Formula, Space group, System, Method, Average volume per atom [Å³ per atom], expt.
F6 K2 Ni1, Fm-3m, -, PBE, 15.7, -
w-BN, P63mc, -, GFN1-xTB (tight binding), 5.9, BN (F-43m): volume 5.91 Å³/atom (diffraction)
HfSi3C2Ge2, Cm, -, PBE, 15.0, -
ordered MoSe1.5Te0.5, Imm2, +1.5% (010) biaxial strain, MACE-MPA-0+D3(BJ) (machine-learned potential), 21.9, -
α-Si3N4, -, -3.6% (0001) biaxial strain, GFN1-xTB (tight binding), 10.9, unstrained Si3N4 (P31c): volume 10.49 Å³/atom (diffraction)
β-Mo2N, -, uniaxial strain ε = +0.75% along [100], PBEsol, 11.8, unstrained Mo2N (I41/amd): volume 11.76 Å³/atom (diffraction)
ordered Zr0.75Hf0.25O2, Amm2, +1.5% (001) biaxial strain, PBEsol, 11.3, -
MnGa4, Im-3m, -, PBEsol, 16.8, -
Sc5YN6, C2/m, -, PET-OMat-S (machine-learned potential), 12.1, -
CdSiN2, R3m, -, PET-OMAD-S (machine-learned potential), 12.1, -
InGaAl2N4, I-4, +1.2% uniaxial strain along [100], LDA, 11.5, -
TiO2 (anatase), -, -, CHGNet 0.3.0 (machine-learned potential), 11.7, volume 11.17 Å³/atom (diffraction)